We ran r²SCAN on Ba8Ca (I4/mmm) and found that its average volume per atom is 63.9 Å^3/atom. When PdF4 (I41md) is calculated with BLYP, the enthalpy of formation is -1.38 eV/atom. When the (001) surface of Sn2GeSi (P21/m) (20.9 Å film, hydrogen-capped) is calculated with GGA-PBEsol, the calculated bandgap energy is 0.22 eV. When TiP4 (C2/c) is calculated with PBEsol+DMFT, the maximum long-time d-shell magnetic moment in the paramagnetic phase is 0.381 μB, the largest equal-time local magnetic moment of any d shell is 1.659 μB and the QP mass enhancement is 1.331. We ran r²SCAN on W6CoNi3Al6 (#174) and found that its crystal density is 10.82 g/cc, its average nearest-neighbor distance ⟨d_NN⟩ is 2.581 angstrom, its a is 6.961 angstrom, its cell parameter along the c axis is 5.487 angstrom, its average nearest-neighbor distance around Co (CN = 11) is 2.608 angstrom and its average nearest-neighbor distance around Ni (CN = 11) is 2.626 angstrom. We ran r2SCAN+SOC on W substituting for Ti in TiRh3 (Pm-3m) (1 in 8) and found that its substitution energy E_sub is 1.25 eV. We ran r²SCAN on the CaAu2AgZn2 (11-20) surface (#164) (8.9 Å film) and found that its work function is 3.95 eV. We ran GGA-PBEsol on a neutral Vac_Pt center (site 2 of 3) in Y2Pt4CuGe3 (#115) (30-atom cell) and found that its electronic DOS in a window of about ±0.4 eV centered on the Fermi energy is 0.530 states/eV per atom. We ran rev-vdW-DF2 on the (001) surface of TiW2 (I4/mmm) (9.5 Å film) and found that its work function is 4.24 eV. When the ordered Rb0.4Na0.6Br (010) surface (#12) (8.9 Å film) is calculated with HSE, the calculated bandgap energy is 4.60 eV. When a La_Ca center in Ca2Pt7GaSi3 (#119) (1 in 4) is calculated with r²SCAN, the electronic DOS in a window of about ±0.4 eV centered on the Fermi energy is 0.322 states/eV per atom. We ran GGA-PBEsol on the Ti2Ni2GeSi (110) surface (#26) (9.7 Å film) and found that its work function is 5.08 eV. When the KCuTe (11-20) surface (#187) (19.7 Å film) is calculated with LDA (remark: doubtful: it includes the strain energy of another functional's geometry), the surface energy per unit area is 0.46 J m-2. We ran r2SCAN+SOC on the LaScNi2Sn2 (10-10) surface (#164) (3.8 Å film) (remark: doubtful: it includes the strain energy of another functional's geometry) and found that its surface energy per unit area is 1.55 J m-2. We ran HSE on the (10-10) surface of Zr8NO2 (P-3m1) (17.5 Å film) and found that its electronic DOS in a window of about ±0.2 eV centered on the Fermi energy is 0.539 states/eV per atom. We ran SOGGA on I substituting for Se in BeZnSe2 (P-4m2) (1 in 16) (remark: doubtful: it includes the strain energy of another functional's geometry) and found that its substitution energy E_sub is 2.38 eV. When a neutral Zn_Se center (site 3 of 3) in Y6ZnSe5 (#12) (36-atom cell, from the pure elements) is calculated with r²SCAN, the E_f is 3.62 eV. Measurements on bulk RhPdO2 (R-3m) find a band gap of 0 eV (metallic, no gap). When the RhPdO2 (10-10) surface (#166) (3.5 Å film) is calculated with HSE, the calculated bandgap energy is 0.00 eV. We ran LDA on the (0001) surface of Ag4CuS2 (R-3m) (21.3 Å film) and found that its work function is 4.97 eV. When a neutral H_i center in HfGe5N8 (#166) (28-atom cell) is calculated with HSE, the calculated largest E_g near the Fermi energy is 2.107 eV and the calculated energy of the lowest unoccupied state relative to the highest occupied state is 0.000 eV. When Ce2CuPtIn (#26) is calculated with PET-OMat-S (machine-learned potential), the enthalpy of formation is -0.66 eV/atom. We ran r2SCAN-L on a neutral Mg_Cu center (site 3 of 3) in Mg4IrCu3 (#123) (32-atom cell, from the pure elements) (remark: doubtful: it includes the strain energy of another functional's geometry) and found that its E_f is 0.68 eV. When SrW2S6 (C2/m) is calculated with r²SCAN (remark: doubtful), the harmonic average of the effective mass of holes over crystal directions is 0.662 mₑ. When the KCd2F5 (100) surface (#71) (5.2 Å film) is calculated with r2SCAN+D3(BJ)-ATM, the electron affinity χ is 3.53 eV. We ran HSE on the NiAl5 (110) surface (#123) (3.9 Å film) and found that its work function is 4.53 eV. We ran r²SCAN on a neutral Va_V center in VFePt2 (#123) (32-atom cell) (remark: doubtful) and found that its mean outward displacement of first-shell atoms from the defect site is -0.019 angstrom and its maximum host-atom displacement is 0.041 angstrom. We ran HSE on the FeIr2 (100) surface (#12) (9.3 Å film) (remark: not the ground state) and found that its electronic DOS in a window of about ±0.2 eV centered on the Fermi energy is 0.548 states/eV per atom, its electron spin polarization in an energy window around E_F is -18.81 % and its highest spin magnetic moment among all atomic sites is 3.523 μB. We ran PET-MAD-S 1.6 (machine-learned potential) on a neutral Vac_C center (next to 6 Ti) in ordered Hf0.5Ti1.5C (#164) (36-atom cell, from the pure elements) and found that its E_f is 3.31 eV. When the UMoC2 (001) surface (#62) (16.5 Å film) is calculated with HISS (remark: doubtful: it includes the strain energy of another functional's geometry), the surface energy per unit area is 3.30 J m-2. We ran r²SCAN on a Mg_Al center in tetragonal Pt3Al (#127) (1 in 8) and found that its substitution energy E_sub is 0.59 eV. We ran r²SCAN on a neutral Vac_N center in InAlNSb (#156) (36-atom cell) and found that its electronic DOS in a window of about ±0.4 eV centered on the Fermi energy is 0.211 states/eV per atom. When a neutral Vac_C center (next to 1 Mo, 2 W and 3 Zr) in Zr2WMoC4 (#10) (32-atom cell, from the pure elements) is calculated with PET-MAD-S 1.6 (machine-learned potential), the E_f is -0.07 eV.